Q: What does rev-vdW-DF2 give for NbO₂ in P3̄m1?
A: The mean atomic volume is 12.8 Å³ per atom.
Experimentally, NbO2 (I41/a) has a volume of 11.71 Å³/atom (diffraction).

Task: estimate the PBE+U result for B₆Eu₃Fe₂Rh₆ in Fmmm.
Answer: mean atomic volume 13.4 Å³ per atom

Q: What does PBEsol give for L10 PtNi in P4/mmm?
A: The mean atomic volume is 12.7 Å³ per atom.

Q: What does PBE+D3(BJ) give for berndtite (S₂Sn) in P3̄m1 ((0001) in-plane biaxial strain of -2.4%)?
A: The mean atomic volume is 21.9 Å³ per atom.